DFT results

NiWNb2Mo4 [P4/mmm], +0.5% biaxial strain in the (001) plane by DFT (PBE) -> unit-cell edge length a 4.507 Å, cell parameter along the c axis 6.275 Å, ρ 10.58 g/cm^3, average nearest-neighbour interatomic distance 2.743 Å, minimum first-shell distance around W 2.739 Å, distance from tungsten to the furthest atom in its first coordination sphere 2.739 Å
Ag-Au compound Ag₃Au₅ [I4/mmm], (110) biaxial strain, ε = -1% by DFT (PBEsol) -> unit-cell edge length a 5.746 Å, cell parameter along the c axis 8.116 Å, ρ 16.22 g/cm^3, average nearest-neighbour interatomic distance 2.853 Å, minimum first-shell distance around Au 2.853 Å, distance from gold to the furthest atom in its first coordination sphere 2.890 Å
tungsten titanium oxide (WTiO₄) [Pmn2₁], (001) biaxial strain, ε = +2% by r2SCAN meta-GGA -> unit-cell edge length a 2.912 Å, cell parameter along the b axis 9.741 Å, cell parameter along the c axis 4.657 Å, ρ 7.434 g/cm^3, average nearest-neighbour interatomic distance 1.952 Å, minimum first-shell distance around Ti 1.910 Å
Sb₂O₅ [P2₁/c], (100) biaxial strain, ε = -0.8% by r2SCAN meta-GGA -> unit-cell edge length a 9.849 Å, cell parameter along the b axis 4.809 Å, cell parameter along the c axis 7.150 Å, ρ 6.769 g/cm^3, average nearest-neighbour interatomic distance 1.934 Å, minimum first-shell distance around O 1.879 Å; vs measured: unstrained Sb2O5 (C2/c): density = 6.7 g/cm³
tantalum vanadium nitride (Ta₂VN₃) [P6̄2m] by DFT (PBEsol) -> unit-cell edge length a 5.084 Å, cell parameter along the c axis 2.866 Å, ρ 11.78 g/cm^3, average nearest-neighbour interatomic distance 1.993 Å
silver nickel iron fluoride (Ag₂NiFeF₇) [Imma] by PBE+U -> unit-cell edge length a 7.529 Å, cell parameter along the b axis 10.51 Å, cell parameter along the c axis 7.691 Å; vs measured: a = 7.345, b = 10.345, c = 7.692 Å (powder, on the paper's own axes)
Fe-Pd compound FePd [R3̄m] by DFT (PBEsol) -> unit-cell edge length a 2.679 Å, cell parameter along the c axis 12.88 Å, ρ 10.09 g/cm^3, average nearest-neighbour interatomic distance 2.647 Å, minimum first-shell distance around Pd 2.647 Å, distance from palladium to the furthest atom in its first coordination sphere 2.679 Å
tantalum niobium carbide (TaNbC₂) [R3̄m] by DFT (PBEsol) -> unit-cell edge length a 3.143 Å, cell parameter along the c axis 15.41 Å, ρ 11.25 g/cm^3, average nearest-neighbour interatomic distance 2.219 Å, minimum first-shell distance around Nb 2.232 Å, distance from niobium to the furthest atom in its first coordination sphere 2.232 Å
Nb3WO8 [C2/m], -1.5% uniaxial strain along [010] by DFT (PBEsol) -> unit-cell edge length a 9.931 Å, cell parameter along the b axis 5.556 Å, cell parameter along the c axis 4.959 Å, ρ 7.167 g/cm^3, average nearest-neighbour interatomic distance 1.998 Å, minimum first-shell distance around O 1.961 Å
AuCuSn2 [Pnnm], +1.5% biaxial strain in the (100) plane by DFT (PBE) -> unit-cell edge length a 5.281 Å, cell parameter along the b axis 7.522 Å, cell parameter along the c axis 4.455 Å, ρ 9.344 g/cm^3, average nearest-neighbour interatomic distance 2.724 Å, minimum first-shell distance around Au 2.640 Å
Cd₃S₂Te [P3m1], (0001) biaxial strain, ε = -1% by DFT-LDA -> unit-cell edge length a 4.185 Å, cell parameter along the c axis 10.51 Å, ρ 5.512 g/cm^3, average nearest-neighbour interatomic distance 2.536 Å, minimum first-shell distance around Te 2.711 Å, distance from tellurium to the furthest atom in its first coordination sphere 2.772 Å
niobium rhenium boride (NbReB) [Fmmm], +1.5% uniaxial strain parallel to [001] by DFT (PBE) -> unit-cell edge length a 4.820 Å, cell parameter along the b axis 7.748 Å, cell parameter along the c axis 8.128 Å, ρ 12.69 g/cm^3, average nearest-neighbour interatomic distance 2.392 Å, minimum first-shell distance around Nb 2.441 Å
InGaAsSb [Pmm2], at 2 GPa by DFT (PBEsol) -> unit-cell edge length a 5.400 Å, cell parameter along the b axis 5.426 Å, cell parameter along the c axis 3.020 Å, ρ 7.153 g/cm^3, average nearest-neighbour interatomic distance 2.777 Å, Ga-site bond length averaged over the 8 nearest neighbours 3.011 Å
Fe₆PbCSn₃ [P6₃/mmc] by DFT (PBE) -> unit-cell edge length a 5.415 Å, cell parameter along the c axis 13.43 Å
indium gallium phosphide (In₃Ga₂P₅) [R3m], (0001) biaxial strain, ε = -3% by DFT (PBEsol) -> unit-cell edge length a 3.910 Å, cell parameter along the c axis 50.41 Å, ρ 4.768 g/cm^3, average nearest-neighbour interatomic distance 2.401 Å, minimum first-shell distance around In 2.470 Å, distance from indium to the furthest atom in its first coordination sphere 2.535 Å
hafnium zirconium oxide (Hf₂Zr₃O₁₀) [I4/mmm], (001) biaxial strain, ε = -0.5% by DFT (PBE) -> unit-cell edge length a 3.588 Å, cell parameter along the c axis 25.55 Å, ρ 7.984 g/cm^3, average nearest-neighbour interatomic distance 2.199 Å, minimum first-shell distance around Hf 2.195 Å, distance from hafnium to the furthest atom in its first coordination sphere 2.195 Å
Mg₂ZnHgSTe₃ [Pmm2], (001) biaxial strain, ε = -1% by r2SCAN meta-GGA -> unit-cell edge length a 4.331 Å, cell parameter along the b axis 8.848 Å, cell parameter along the c axis 6.182 Å, ρ 5.114 g/cm^3, average nearest-neighbour interatomic distance 2.590 Å, minimum first-shell distance around Zn 2.489 Å
YSc2In2N5 [R3m], +2.4% biaxial strain in the (0001) plane by DFT-LDA -> unit-cell edge length a 3.335 Å, cell parameter along the c axis 38.85 Å, ρ 6.369 g/cm^3, average nearest-neighbour interatomic distance 2.302 Å, minimum first-shell distance around In 2.321 Å, distance from indium to the furthest atom in its first coordination sphere 2.347 Å
Cu3Au-type PtNi₃ by DFT (PBE) -> unit-cell edge length a 3.654 Å, ρ 12.63 g/cm^3, average nearest-neighbour interatomic distance 2.584 Å; vs measured: a = 3.646 Å (295 K)
AuAlCl4 [C2/m] by PBE+D3(BJ) -> unit-cell edge length a 11.63 Å, cell parameter along the b axis 3.451 Å, cell parameter along the c axis 7.058 Å, ρ 4.378 g/cm^3, average nearest-neighbour interatomic distance 2.393 Å, interaxial angle β in the conventional cell 101.8 degrees
Sn₃SiO₈ [Pmmm], (010) biaxial strain, ε = -2% by DFT (PBE) -> unit-cell edge length a 3.054 Å, cell parameter along the b axis 6.640 Å, cell parameter along the c axis 6.569 Å, ρ 6.383 g/cm^3, average nearest-neighbour interatomic distance 1.953 Å, minimum first-shell distance around Si 1.872 Å
Ba4GaTaO8 [C2/m], +3.6% uniaxial strain along [100] by DFT (PBE) -> unit-cell edge length a 14.56 Å, cell parameter along the b axis 4.062 Å, cell parameter along the c axis 8.234 Å, ρ 6.642 g/cm^3, average nearest-neighbour interatomic distance 2.245 Å, minimum first-shell distance around Ba 2.763 Å
B2 CoGa by DFT (PBE) -> unit-cell edge length a 2.883 Å, ρ 8.918 g/cm^3, average nearest-neighbour interatomic distance 2.497 Å; vs measured: a = 2.882 Å (CsCl type)
lithium magnesium chloride (Li₆MgCl₈) [Fm3̄m] by DFT-LDA -> unit-cell edge length a 9.989 Å, ρ 2.330 g/cm^3, average nearest-neighbour interatomic distance 2.476 Å, minimum first-shell distance around Mg 2.451 Å, distance from magnesium to the furthest atom in its first coordination sphere 2.451 Å
cesium cobalt niobium oxide (CsCoNb₂O₇) [Pmc2₁] by PBE+U -> unit-cell edge length a 11.32 Å, cell parameter along the b axis 5.244 Å, cell parameter along the c axis 5.316 Å
calcium magnesium antimonide (CaMg₂Sb₂) [P3̄m1], (0001) biaxial strain, ε = -1.5% by DFT (PBEsol) -> unit-cell edge length a 4.573 Å, cell parameter along the c axis 7.538 Å, ρ 4.041 g/cm^3, average nearest-neighbour interatomic distance 2.893 Å, minimum first-shell distance around Mg 2.814 Å, distance from magnesium to the furthest atom in its first coordination sphere 2.919 Å; vs measured: unstrained CaMg2Sb2 (Al2CaSi2 type, P-3m1): density = 3.95 g/cm³ (direct density measurement); unstrained CaMg2Sb2 (P-3m1): a = 4.66, c = 7.58 Å (diffraction)
Sr5Cr2SbO10 [I4/mmm] by PBE+U -> unit-cell edge length a 5.406 Å, cell parameter along the c axis 17.78 Å
Cd2SSe [P4/mmm] by DFT (PBE) -> unit-cell edge length a 3.982 Å, cell parameter along the c axis 5.629 Å, ρ 6.247 g/cm^3, average nearest-neighbour interatomic distance 2.814 Å
Sc-Mn-Ga-Sn compound ScMn₆GaSn₅ [P6̄m2] by DFT (PBE) -> unit-cell edge length a 5.365 Å, cell parameter along the c axis 8.881 Å
hexagonal NbB₂, -2% uniaxial strain parallel to [0001] by DFT (PBEsol) -> unit-cell edge length a 3.112 Å, cell parameter along the c axis 3.226 Å, ρ 7.030 g/cm^3, average nearest-neighbour interatomic distance 2.003 Å, minimum first-shell distance around Nb 2.414 Å, distance from niobium to the furthest atom in its first coordination sphere 2.414 Å; vs measured: unstrained NbB2 (AlB2 type (C32), P6/mmm): a = 3.089, c = 3.303 Å (ideal composition, X-ray diffraction); unstrained NbB2 (hexagonal, P6/mmm): density = 6.97 g/cm³
tungsten molybdenum carbide (WMoC₂) [Pmm2], -0.8% uniaxial strain parallel to [010] by r2SCAN meta-GGA -> unit-cell edge length a 2.834 Å, cell parameter along the b axis 2.893 Å, cell parameter along the c axis 5.062 Å, ρ 12.15 g/cm^3, average nearest-neighbour interatomic distance 2.194 Å, minimum first-shell distance around W 2.193 Å
ruthenium bismuth iron oxide (RuBi₂FeO₆) [C2/m] by DFT (PBEsol) -> unit-cell edge length a 5.699 Å, cell parameter along the b axis 5.326 Å, cell parameter along the c axis 7.984 Å, ρ 9.194 g/cm^3, average nearest-neighbour interatomic distance 2.012 Å, interaxial angle β in the conventional cell 90.75 degrees